crystal  symmetry  theory  result  measured
Ca-Pd-In compound Ca3Pd8In  R3m  r2SCAN  volume 18.4 Å3/atom  -
Heusler Ru2MnSi  Fm-3m  r2SCAN  modulus of rigidity (G) 144 GPa; elastic modulus (E) 364 GPa; Poisson's ratio σ 0.26; mass density 9.30 g/cc; K 258 GPa; universal anisotropy index A^U 0.04  -
Y-Sn compound Y5Sn13  Immm  r2SCAN  width of the energy range where the principal components of Re ε differ in sign 0.00 eV; average interband ε₂ between 800 and 2500 nm 56  -
Au-In-Sn compound Au4InSn5  Immm  r2SCAN  nearest-neighbour Au–Sn distance 2.73 Å; nearest-neighbour Au–In distance 2.81 Å  -
Sc-Pd-Au compound ScPd2Au2  C2/m  r2SCAN  ε′(633 nm) 6.7; imaginary dielectric function ε2(633 nm) 18  -
K3YTa2O8  P-3m1  r2SCAN  electron band mass 0.55 m_e  -
C5H9NS2  P-1  r²SCAN+rVV10  stiffness matrix element C24 -1.9 GPa; stiffness matrix element C25 -1.5 GPa; stiffness matrix element C26 -1.4 GPa; stiffness matrix element C34 -0.7 GPa; stiffness matrix element C35 -0.8 GPa; stiffness matrix element C36 -0.1 GPa  -
Ca2FePdO6  P21/c  r²SCAN+U  mean atoms-in-molecules (AIM) basin volume for Ca 11.1 Å³; mean atoms-in-molecules (AIM) basin volume for Fe 7.0 Å³; mean atoms-in-molecules (AIM) basin volume for Pd 10.7 Å³; mean atoms-in-molecules (AIM) basin volume for O 12.0 Å³  -
strontium neptunium zirconium oxide (SrNpZrO6)  P-31c  r²SCAN+U  number of electrons in occupied 2p states per O atom 4.7; occupied O 2p band center relative to the valence band maximum -2.10 eV  -
PoS  P1  HSE06  calculated smallest direct band-gap energy Eg,dir 1.38 eV; calculated E_gap with SO coupling 0.63 eV; calculated direct band gap with SOC 1.00 eV  -
lanthanum molybdenum ruthenium phosphide (LaMoRuP2)  I-4m2  r2SCAN  ε′(633 nm) 6.8; imaginary dielectric function ε2(633 nm) 16  -
C9H7BrCuN3O2  P-1  r²SCAN+rVV10  volume 10.2 Å3/atom  volume 11.33 Å³/atom (298 K, diffraction)